GGA-PBEsol run on SrRuGe3 (space group I4mm) finished: bulk modulus B = 90 GPa
r²SCAN run on CuSnBiTe (space group R3m) finished: ΔH_f = -0.03 eV per atom
r²SCAN run on Ti3Mo2Pt (space group P4/mmm), at p = 6 GPa finished: wavenumber of the lowest-lying optical phonon at the Brillouin zone centre (negative if imaginary) = 68.30 cm-1
GGA-PBEsol run on ordered Cd0.4Zn0.6Se0.6Te0.4 (space group R3m), -0.5% isotropic strain within the (11-20) plane finished: elastic strain energy = 0.372 meV per atom, ⟨σ_∥⟩ (tension positive) = -0.453 GPa
r²SCAN run on ordered K0.5Cs0.5AlSi (space group P4mm) finished: ΔH_f = -0.13 eV per atom
rVV10 run on ordered Ta0.5Nb0.5SSe (space group P3m1) finished: wavenumber of the lowest-lying optical phonon at the Brillouin zone centre (negative if imaginary) = 17.47 cm-1
r²SCAN run on TlO3Br (space group R3m) (remark: doubtful: two programs disagree under PBEsol) finished: unit-cell parameter c = 8.174 angstrom; vs measured: a = 6.149, c = 8.049 Å (KBrO3 type)
B3LYP run on Zn7S4Se3 (space group R3m) finished: computed VBM–CBM gap = 2.85 eV
r²SCAN run on CaNi3In2 (space group P6/mmm) finished: volume per atom = 17.6 A^3/atom
r²SCAN run on palladium, uniaxial strain ε = -1.6% along [111] finished: volume per atom = 14.9 A^3/atom; vs measured: unstrained Pd (Fm-3m): volume = 14.71 Å³/atom (diffraction)
PET-OMat-S+D3(BJ) (machine-learned potential) run on ordered Na1.5Rb0.5AgBi (space group Pm) finished: G_Hill = 8.80 GPa, Hill Young's modulus E_H = 23.32 GPa, Poisson's ratio (Voigt–Reuss–Hill average) = 0.325, polycrystalline longitudinal sound velocity = 2.469 km s⁻¹, shear sound speed (polycrystalline) = 1.257 km s⁻¹, Debye characteristic temperature from elastic data = 135.9 K
PET-OMat-S (machine-learned potential) run on HfMo2C2N (space group P3m1) finished: wavenumber of the lowest-lying optical phonon at the Brillouin zone centre (negative if imaginary) = 82.48 cm-1
PET-OMat-S (machine-learned potential) run on PbHg3Se2Te2 (space group Cm) finished: ΔH_f = -0.21 eV per atom
rev-vdW-DF2 run on LiTl4Br3I2 (space group C2/m) finished: ΔH_f = -1.09 eV per atom
rVV10 run on ZrSn2SSe5 (space group P3m1) finished: G_Hill = 18.97 GPa, Hill Young's modulus E_H = 48.22 GPa, c11 = 100.5 GPa, c12 = 27.62 GPa, c13 = 16.29 GPa
LDA run on fluorite-type CrO2 (space group Fm-3m) finished: volume per atom = 8.2 A^3/atom; vs measured: CrO2 (P42/mnm): volume = 9.50 Å³/atom (diffraction)
vdW-DF3-opt1 run on Cu2ScAlSe4 (space group I-42m), +1% isotropic strain within the (001) plane finished: elastic strain energy = 0.814 meV per atom, ⟨σ_∥⟩ (tension positive) = 0.663 GPa
HSE06 run on NaBrF2 (space group P63/mmc) finished: volume per atom = 18.6 A^3/atom
HSE06 run on VZn2Ga (space group C2/m) finished: computed VBM–CBM gap = 0.00 eV
MS2 run on Pt3Al (space group Pm-3m), -1.2% biaxial strain in the (001) plane finished: near-Fermi-level density of states (DOS, window half-width ≈ 0.2 eV) = 0.638 states/eV per atom, average Fermi velocity = 3.835 10⁵ m/s
PET-OMat-S (machine-learned potential) run on CuAgGa2Se2Te2 (space group P1) finished: G_Hill = 20.13 GPa, Hill Young's modulus E_H = 53.03 GPa, Poisson's ratio (Voigt–Reuss–Hill average) = 0.317, polycrystalline longitudinal sound velocity = 3.672 km s⁻¹, shear sound speed (polycrystalline) = 1.899 km s⁻¹, Debye characteristic temperature from elastic data = 211.2 K
EAM (force field) run on FeCoPt2Ni4 (space group C222) finished: volume per atom = 11.6 A^3/atom
optPBE-vdW run on Co3Al (space group Fm-3m) finished: magnetization M = 0.97 μB per atom
r²SCAN run on ordered CGe0.5Si3.5 (space group Imm2) finished: volume per atom = 16.1 A^3/atom